First-principles data

tetragonal Ga6AgLa (P4/mmm, No. 123) | PET-OMAD-S (machine-learned potential) | volume per atom 19 Å^3/atom
rhombohedral MgPb4Se5 (R-3m, No. 166) | DFT (r2SCAN) | volume per atom 28 Å^3/atom
Sc3InN4 (Pm-3m), at 3 GPa | PET-OMat-S (machine-learned potential) | volume per atom 12 Å^3/atom
cubic YCd2 (Fd-3m, No. 227) | DFT (r2SCAN) | volume per atom 24 Å^3/atom [measured: YCd2 (P-3m1): volume = 24.09 Å³/atom (diffraction)]
tetragonal Al4Ti2Ta (I4/mmm, No. 139) | DFT-PBEsol | volume per atom 16 Å^3/atom
Na2BrCl (Cmmm) | DFT (r2SCAN) | volume per atom 33 Å^3/atom
orthorhombic ZnCaBaAs2 (Cmc2_1, No. 36) | HISS | volume per atom 27 Å^3/atom
orthorhombic Ru7Nb (Fmm2, No. 42) | GFN1-xTB (tight binding) | volume per atom 14 Å^3/atom